Q: What does DD-r2SCANH+SOC give for orthorhombic BeZn4SeTe4 (#44) (+0.75% equibiaxial strain in (001))?
A: The calculated direct band gap is 2.450 eV.

Task: estimate the HSE06 hybrid DFT result for orthorhombic LaFeRhSi2 (#22).
Answer: electronic DOS in a window of about ±0.4 eV centered on the Fermi energy 0.341 states/eV per atom

Q: What does r2SCAN meta-GGA give for tetragonal SrRuNiSi2 (#119)?
A: The ρ_calc is 5.766 g cm⁻³, the average nearest-neighbor distance ⟨dNN⟩ is 2.512 angstrom, the lattice parameter along the a axis is 4.018 angstrom, the unit cell dimension c is 10.83 angstrom and the ⟨d⟩ from the Ni site to its 4 NNs is 2.335 angstrom.

Q: What does r2SCAN+D3(BJ)-ATM give for monoclinic BiGaO3 (#8) (pressure: 9 GPa)?
A: The low-frequency dielectric constant is 115.8.

Q: What does r2SCAN+rVV10 give for rhombohedral Li4CaSb2 (#166)?
A: The enthalpy of formation is -0.88 eV/atom.

Task: estimate the r2SCAN meta-GGA result for orthorhombic BaZnO2 (#63).
Answer: ρ_calc 6.290 g cm⁻³, average nearest-neighbor distance ⟨dNN⟩ 2.172 angstrom, lattice parameter along the a axis 3.478 angstrom, unit cell dimension b 11.99 angstrom, unit cell dimension c 5.945 angstrom and ⟨d⟩ from the Ba site to its 7 NNs 2.806 angstrom

Task: estimate the HSE06 hybrid DFT result for Mg2Cd2Zn2Se3S3 (P1).
Answer: conduction-band effective mass 0.18 m₀

Task: estimate the rev-vdW-DF2 result for 3R-TaS2 (-1% equibiaxial strain in (0001)) (remark: without LO-TO splitting).
Answer: ω_max(Γ) 403 cm-1
As measured, unstrained TaS2 (2H, P63/mmc) has a highest zone-centre phonon of 404 cm⁻¹ (single crystal, 300 K, Raman spectroscopy).

Q: What does r2SCAN meta-GGA give for tetragonal In4SbAsBi2 (#82) (remark: without LO-TO splitting)?
A: The ω_max(Γ) is 197 cm-1.

Task: estimate the r2SCAN+SOC result for monoclinic ordered Hf0.75Zr1.25S (#8) (remark: doubtful: it includes the strain energy of another functional's geometry).
Answer: Zr2S–Hf2S mixing energy (P-3m1 endmembers as reference) 3.144 meV atom⁻¹

Q: What does BLYP give for rhombohedral Li2B (#166)?
A: The electronic DOS in a window of about ±0.2 eV centered on the Fermi energy is 0.277 states/eV per atom.

Q: What does DFT (PBEsol) give for rhombohedral LuInC3N6 (#146)?
A: The calculated Eg is 2.47 eV.

Task: estimate the r2SCANh result for trigonal ordered AlP0.5As0.5 (#156).
Answer: calculated Eg 2.57 eV

Task: estimate the r2SCAN+D3(BJ) result for rhombohedral Li2TiI6 (#148).
Answer: directional harmonic mean hole mass ⟨1/mh*⟩⁻¹ 0.600 m₀

Task: estimate the LDA (VWN) result for TiSn3Se8 (P2/m) (+3.6% uniaxial strain along [100]).
Answer: electronic DOS in a window of about ±0.4 eV centered on the Fermi energy 0.313 states/eV per atom

Task: estimate the AM05 result for ZrGeO4 (Cmmm).
Answer: enthalpy of formation -2.41 eV/atom

Q: What does HSE06 hybrid DFT give for monoclinic Li2Tl2STe3 (#5) (+1% equibiaxial strain in (001)) (remark: without LO-TO splitting)?
A: The ω_max(Γ) is 356 cm-1.

Q: What does HSE06 hybrid DFT give for monoclinic ZnGePAs (#9)?
A: The enthalpy of formation is -0.26 eV/atom.

Q: What does r2SCAN meta-GGA give for trigonal CaMg2As2 (#164)?
A: The V/N is 23.3 Å³ per atom.
In experiments on it, the volume is 23.26 Å³/atom (diffraction).

Task: estimate the DFT-LDA result for cubic MoPt3 (#221) (constrained to the CrPt3 lattice) (remark: doubtful).
Answer: lowest Γ-point phonon frequency excluding acoustic modes (imaginary reported as negative) 124.6 cm-1

Task: estimate the DFT (PBEsol) result for Hf4CB3 (P4/mmm) (remark: without LO-TO splitting).
Answer: ω_max(Γ) 591 cm-1

Q: What does HSE06 hybrid DFT give for cubic LaYInCd (#216)?
A: The compression modulus is 54 GPa.

Task: estimate the PET-OMAD-S (machine-learned potential) result for orthorhombic Cs2PtS2 (#71).
Answer: lowest Γ-point phonon frequency excluding acoustic modes (imaginary reported as negative) 51.90 cm-1, Tr(κL)/3 at 300 K 2.600 W/mK and mean κ_lat of the monoisotopic crystal at T = 300 K 2.613 W/mK

Task: estimate the DFT (PBEsol) result for rhombohedral Ti2Mn3Fe (#166).
Answer: ρ_calc 7.176 g cm⁻³, average nearest-neighbor distance ⟨dNN⟩ 2.468 angstrom, lattice parameter along the a axis 4.648 angstrom, unit cell dimension c 11.74 angstrom and ⟨d⟩ from the Ti site to its 16 NNs 2.784 angstrom